Computed values

Formula, Symmetry, System, expt., Theory, Remark, Result
TiNiSi-type SnPtLa, Pnma, -, -, DFT-r2SCAN, -, magnetic moment per atom 0.00 μB/atom
FeKI4, I41/a, -, -, r2SCAN+rVV10, -, magnetic moment per atom 0.00 μB/atom
AlCa2SbN4, I-4, -, -, r2SCAN+rVV10, -, enthalpy of formation -0.94 eV per atom
ReO3, Fd-3m, -, ReO3 (Pm-3m): volume 13.02 Å³/atom (diffraction), DFT-PBE, -, volume per atom 16.8 Å^3/atom
strontium zinc oxide, Pnma, -, "SrZnO2 (Pnma): band gap 3.95 eV (nanostructure, optical absorption edge)", DFT-HSE06, -, theoretical direct gap E_g^dir 3.85 eV
Mn2CuO6, P-31m, -, -, DFT-r2SCAN, -, largest atomic magnetic moment 2.27 μB; saturation magnetization 0.42 T; absolute value of the spin polarization at E_F 100 %
HfIrSn, F-43m, -, -, DFT-PBE, -, enthalpy of formation -0.68 eV per atom
Os2NiTa, P4/mmm, -, -, DFT-r2SCAN, -, volume per atom 14.0 Å^3/atom
Fe3O4F, Cc, -, -, r2SCAN+U, -, volume per atom 10.7 Å^3/atom
GaIrMg2, Fm-3m, -, -, DFT-r2SCAN, -, ρ_calc 8.14 g cm⁻³; decomposition energy ΔE_d (compound minus competing phases) 130 meV atom⁻¹; E_coh per atom 3.61 eV per atom; DOS(E_F) 0.35 per eV per atom
LiMnSi2O6, C2/c, -, -, r2SCAN+U+rVV10, -, largest atomic magnetic moment 3.29 μB; saturation magnetization 0.00 T; energy gain of the FM state over the most stable alternative spin configuration -2 meV per magnetic atom
Y2LuSbO6, R3, -, -, DFT-HSE06, -, magnetic moment per atom 0.00 μB/atom
ZnNi2Fe2B4, Immm, -, -, DFT-r2SCAN, -, magnetic moment per atom 0.44 μB/atom
Fe2BaSe2S2, C2/m, transition: Néel, -, "PBE linear response, mean field", -, molecular-field Néel point from a linear-response calculation 2016 K
DyAlB2O6, C2, -, -, DFT-HSE06, 4f levels left out, theoretical direct gap E_g^dir 7.46 eV
12R-NbMn3Ba4O12, -, -, -, DFT-r2SCAN, -, ρ_calc 6.37 g cm⁻³
TcWNa2O6, Fm-3m, -, -, r2SCAN+U, -, enthalpy of formation -2.10 eV per atom
HfScKO4, Pmma, -, -, DFT-r2SCAN, -, magnetic moment per atom 0.00 μB/atom
PbFCl-type europium fluorobromide, -, -, -, r2SCAN+rVV10, -, theoretical direct gap E_g^dir 1.15 eV
ZnIr2Mo, P-6m2, non-spin-polarized, -, DFT-PBE, -, ρ_calc 15.45 g cm⁻³; E_coh per atom 5.78 eV per atom; DOS(E_F) 0.53 per eV per atom
Bi3Na7O10, C2, -, -, DFT-r2SCAN, -, magnetic moment per atom 0.00 μB/atom
NiLi2O3, C2/m, -, -, DFT-HSE06, -, theoretical band gap E_g 2.89 eV
MnBaS4, I-42d, -, -, DFT-r2SCAN, -, magnetic moment per atom 0.00 μB/atom
cobalt orthosilicate, Pnma, -, -, r2SCAN+U, -, maximal altermagnetic spin-splitting energy 0.13 eV; average altermagnetic spin splitting 0.014 eV; energy of the lowest non-altermagnetic order relative to the lowest altermagnetic order 2.5 meV per magnetic atom
V2Li7O2Br9, Immm, -, -, r2SCAN+U+rVV10, -, ρ_calc 3.88 g cm⁻³; decomposition energy ΔE_d (compound minus competing phases) 27 meV atom⁻¹
CdSiTe3, C2/m, -, -, DFT-HSE06, -, theoretical direct gap E_g^dir 1.36 eV
Rh4Os3Ti9, Pm-3m, -, -, DFT-r2SCAN, -, largest atomic magnetic moment 0.65 μB; saturation magnetization 0.00 T; absolute value of the spin polarization at E_F 0.0 %; energy gain of the FM state over the most stable alternative spin configuration -20.1 meV per magnetic atom
Cu2O5As, C2/m, -, -, DFT-r2SCAN, -, theoretical direct gap E_g^dir 0.37 eV
AlB2-type hafnium diboride, P6/mmm, -, "density 11.21 g/cm³, cohesive energy 7.24 eV per atom (hexagonal, atomization energy from thermochemical data at 298 K)", DFT-r2SCAN, -, ρ_calc 11.21 g cm⁻³; E_coh per atom 7.32 eV per atom; DOS(E_F) 0.09 per eV per atom
Na2Tl4C3O9, Cm, -, -, DFT-HSE06, -, theoretical band gap E_g 4.06 eV
lithium azide, C2/m, -, density 1.8 g/cm³, r2SCAN+rVV10, -, ρ_calc 1.95 g cm⁻³; E_coh per atom 4.22 eV per atom
SrLi6ON2, P-3m1, -, -, DFT-r2SCAN, -, enthalpy of formation -0.90 eV per atom